Simulation summary

Crystal & Space group & System & Functional & Remark & Highest zone-center phonon [cm⁻¹] & expt. \\
\hline
WTi2SiC4 & #156 & - & PET-OMat-S (machine-learned potential) & without LO-TO splitting & 772 & - \\
Fe2Ni9Si & #123 & - & PBEsol & without LO-TO splitting & 317 & - \\
MnPt4Cu3 & #47 & - & MACE-MPA-0 (machine-learned potential) & without LO-TO splitting & 215 & - \\
BYNO & #225 & biaxial ε∥ = +1.6%, (001) plane & r2SCAN & without LO-TO splitting & 788 & unstrained Ba2YNbO6 (Fm-3m): highest zone-centre phonon = 806 cm⁻¹ (powder, Raman) \\
NiPt2Cu5 & #47 & - & PET-OMat-S (machine-learned potential) & without LO-TO splitting & 254 & - \\
Sr4Ni5Pd3Sn2Ge6 & Fmm2 & - & MACE-MPA-0 (machine-learned potential) & without LO-TO splitting & 202 & - \\
Nd2Ru2Al2C & C2/m & - & PET-OMat-S (machine-learned potential) & without LO-TO splitting & 836 & - \\
Lu4NO3 & #221 & - & HSE06 & without LO-TO splitting & 439 & - \\
Al4W5 & #139 & - & PBEsol & without LO-TO splitting & 351 & - \\
BaCaAg2Te2F2 & #99 & - & PET-MAD-S 1.6 (machine-learned potential) & without LO-TO splitting & 259 & - \\
BeNi2Si & #123 & - & r2SCAN & without LO-TO splitting & 462 & - \\
CdHgSSe & #156 & -2.4% biaxial strain in (0001), no Poisson relaxation & PBEsol+D3(BJ) & without LO-TO splitting & 295 & - \\
BeCu3Te4 & #215 & - & SevenNet-0 (machine-learned potential) & without LO-TO splitting & 349 & - \\
Pb2Hg2SeTe3 & P-4m2 & - & PET-OMAD-S (machine-learned potential) & without LO-TO splitting & 144 & - \\
SnPtS2Te2 & #44 & - & PET-OMAD-S (machine-learned potential) & without LO-TO splitting & 284 & - \\
SiCl2F3I & Cmce & at 1 GPa & PET-MAD-S 1.6+D3(BJ) (machine-learned potential) & without LO-TO splitting & 1021 & - \\
SrAgGa3 & #107 & - & PET-OMat-S (machine-learned potential) & without LO-TO splitting & 170 & - \\
WTiIr2O8 & #35 & - & PET-OMat-S (machine-learned potential) & without LO-TO splitting & 785 & - \\
MnCo2B4 & Immm & - & PBEsol & without LO-TO splitting & 927 & - \\
Mg2Zn5STe6 & #8 & - & PET-MAD-S 1.6 (machine-learned potential) & without LO-TO splitting & 335 & - \\
LaAgF4 & #123 & - & PBEsol & without LO-TO splitting & 373 & - \\
Zr6C2N & P-31m & - & PBEsol & without LO-TO splitting & 583 & - \\
CrMo2Si2C5 & #156 & - & SevenNet-l3i5 (machine-learned potential) & doubtful: it relaxed to a cell whose proportions differ from the given one's by over 8%; without LO-TO splitting & 913 & - \\
LiMnAu2 & Fm-3m & - & PBEsol & without LO-TO splitting & 376 & - \\
TlMnOSe & #129 & - & PET-OMat-S (machine-learned potential) & without LO-TO splitting & 377 & - \\
SnPtSSe3 & #8 & - & PET-OMAD-S+D3(BJ) (machine-learned potential) & doubtful: it relaxed to a cell whose proportions differ from the given one's by over 8%; without LO-TO splitting & 296 & - \\
Ag2HgSiS3Te & #8 & - & PET-OMAD-S (machine-learned potential) & without LO-TO splitting & 492 & - \\
Zn2CdTe3 & #36 & - & r2SCAN & without LO-TO splitting & 178 & - \\
Ta5W3 & #229 & - & PET-OMat-S (machine-learned potential) & without LO-TO splitting & 188 & - \\
rorisite (CaFCl) & P4/nmm & +2.4% biaxial strain in the (001) plane, other dimensions held & PBEsol & without LO-TO splitting & 321 & - \\
Al2SnS & #122 & - & PBEsol & without LO-TO splitting & 339 & - \\
Mg2HgO3 & #10 & - & MACE-MPA-0 (machine-learned potential) & without LO-TO splitting & 552 & - \\